r²SCAN predicts that Cd4Pd2GaAl (P-6m2) (-1.2% biaxial strain in the (0001) plane) has an a-axis lattice constant of 4.348 Å, a unit-cell parameter c of 8.899 Å, a mass density of 8.653 g cm⁻³, a ⟨dNN⟩ of 2.689 Å, a shortest center-to-vertex distance in the Pd coordination polyhedron of 2.510 Å and a longest Pd bond length in the first coordination shell of 2.946 Å. PBEsol+SOC predicts that UPt2Sn (P6_3/mmc) ((0001) biaxial strain, ε∥ = +2.4%, ε⊥ = 0) (remark: doubtful) has a N(E) within ~0.2 eV of EF of 1.828 states/eV per atom, a max. atomic spin moment ms of 0.763 Bohr magnetons and a largest single-atom μ_orb (magnitude) of 0.750 Bohr magnetons. MACE-MPA-0 (machine-learned potential) predicts that CaIn2GeO6 (R-3) has a bulk elastic modulus of 89 GPa. LDA gives Pd2NiIn (P4/mmm) a magnetization M of 0.07 μ_B/atom. CHGNet 0.3.0+D3(BJ) (machine-learned potential) gives ordered Sc0.25Al0.75N (P-43m) a volume of 11.3 A^3/atom. HSE06+D3(BJ) gives CuScTe2 (P-4m2) a theoretical energy gap of 2.02 eV. PBEsol predicts that LaBi2 (P4/nmm) has a N(E) within ~0.2 eV of EF of 0.807 states/eV per atom and a ΔE (vs. Cmcm phase) of 89.42 meV per atom. HLE16 gives Sr2LuNbO6 (C2/m) a theoretical energy gap of 3.42 eV. PBEsol gives Hg6SSe2Te3 (Pmm2) a volume of 31.0 A^3/atom. SOGGA gives In4C2SSe (I-4) a volume of 20.9 A^3/atom. PET-OMat-S (machine-learned potential) predicts that Fe8Co3Pt2Ni3 (Amm2) ((100) biaxial strain, ε = -1.6%) has a strain-induced change in total energy of 5.697 meV per atom and an average of the two in-plane principal stresses (tension taken as positive) of -4.763 GPa. rev-vdW-DF2 predicts that H2MnO2 (C2/m) ((001) biaxial strain, ε = -1%) has a max. atomic spin moment ms of 4.462 Bohr magnetons, a strain-induced change in total energy of 1.000 meV per atom and an average of the two in-plane principal stresses (tension taken as positive) of -1.596 GPa. In the lab, unstrained H2MnO2 (P-3m1) shows an ordered moment of 4.95 μB (powder, for Mn, low-temperature magnetic structure determination). HSE06 gives V7Mn (I4/mmm) a theoretical energy gap of 0.00 eV. SCAN predicts that Ba2SrSn2O7 (I4/mmm) (at 10 GPa) has a theoretical direct band gap of 3.939 eV. PET-OMAD-S (machine-learned potential) predicts that PbCdSnS3 (P3m1) has a volume of 22.9 A^3/atom. HSE06 gives Ba4NiAsO8 (Cmmm) a theoretical energy gap of 1.46 eV. HSE06 predicts that Lu3Cu3SeS5 (P31m) (strained +1.5% in shear between [1-100] and [11-20]) has a theoretical direct band gap of 3.002 eV, a harmonic mean of the directional hole effective masses of 0.759 m0, a strain-induced change in total energy of 0.633 meV per atom and a shear component of the stress tensor of 0.664 GPa. PBEsol predicts that Ca2YS3 (P-3m1) has a volume of 21.5 A^3/atom. SevenNet-0 (machine-learned potential) gives MoTi4N5 (I4/mmm) (in the HfTi4N5 lattice) a G_Hill of 95.04 GPa, an isotropic Young's modulus in the Voigt–Reuss–Hill (VRH) scheme of 251.5 GPa, a C11 of 364.2 GPa, a C12 of 224.3 GPa, a C13 of 117.4 GPa and a C33 of 487.2 GPa. MACE-MPA-0 (machine-learned potential) gives La6Al2NO (Fm-3m) a heat of formation of -1.11 eV atom⁻¹. HISS gives trirutile Ta2VO6 (remark: not the ground state) a theoretical energy gap of 2.39 eV. LAK gives CaLa2Nb2O9 (I4/mmm) (remark: doubtful) a harmonic mean of the directional hole effective masses of 2.602 m0. r²SCAN gives Ti2WAl2 (C2/m) (external pressure of 15 GPa) a volume of 14.6 A^3/atom. HSE06 gives K3NaAg2SbBi (Pm) (Pm ordered phase, 52% dissimilar pairs) (remark: doubtful: a label or description may not fit the structure that was computed) a theoretical energy gap of 1.30 eV.